| compound | space group | case | functional | remark | result | expt. |
|---|---|---|---|---|---|---|
| MAX-phase Ti2CGe | - | Al_Ge center, Al doping level: 12.5% | DFT-PBE | - | density of states within about 0.4 eV of the Fermi level 0.408 states/eV per atom | - |
| Ba2ZrTiO6 | P4mm | - | DFT-PBE | - | mean electron effective mass 0.67 m_e | - |
| Nb2SC MAX phase | - | (11-20)-oriented surface, film 4.9 angstroms in thickness | DFT-PBE | - | work function 4.0 eV | - |
| WMoTe4 | Cm | sheet, 2 layers | DFT (LDA) | doubtful | electron affinity 4.0 eV | - |
| BiSbTe3 | R3m | two-dimensional (2D) nanosheet, 3 monolayers | hybrid DFT (HSE06) | doubtful | electron affinity 4.3 eV | - |
| WMoS2Te2 | P3m1 | Nb_W center, substituted fraction x = 1/4 | rev-vdW-DF2 | - | substitution energy -1.2 eV | - |
| Ti2O3 | R-3c | - | DFT (LDA) | doubtful | density of states within about 0.2 eV of the Fermi level 0.400 states/eV per atom | - |
| ordered InP0.6Sb0.4 | I-4m2 | (100)-oriented surface, film 8.7 angstroms in thickness | r2SCANh | - | electron affinity 3.7 eV | - |
| Ni2CuAl3 | Cmmm | (010)-oriented surface, film 6.1 angstroms in thickness | DFT-PBEsol | - | calculated band gap 0.0 eV | - |
| ordered Mo0.75W0.25S2 | Imm2 | neutral V_S center (site 3 of 4), vs. pure elements, 24 atoms/cell | r2SCAN+rVV10 | doubtful: it includes the strain energy of another functional's geometry | formation energy 3.4 eV | - |
| Ge4Si3C | P3m1 | neutral V_Si center (site 1 of 3), vs. pure elements, 32 atoms/cell | DFT-PBE | - | formation energy 1.8 eV | - |
| ordered GaP0.5Sb0.5 | Pmc21 | - | DFT-PBE | - | volume 25 Å³/atom | - |
| ordered Mg1.5Zn0.5In | P-62m | - | PET-MAD-S 1.6 (machine-learned potential) | - | formation energy -0.1 eV/atom | - |
| cristobalite-type GeO2 | P41212 | (001)-oriented surface, film 9.0 angstroms in thickness | HSE06@PBE | - | calculated smallest direct gap 3.795 eV | bulk GeO2 (rutile, P42/mnm): band gap = 4.68 eV |
| L12-ordered Fe3Pt | - | - | PET-OMat-S (machine-learned potential) | - | volume 13 Å³/atom | volume = 12.97 Å³/atom (diffraction) |
| RuAu4 | R-3m | under +1.5% of biaxial strain in the (0001) plane ({111} on the underlying cubic axes) | DFT-PBE | - | density of states within about 0.4 eV of the Fermi level 0.689 states/eV per atom; spin polarisation near the Fermi level -3.59 %; largest spin moment on one atom 0.909 μB | - |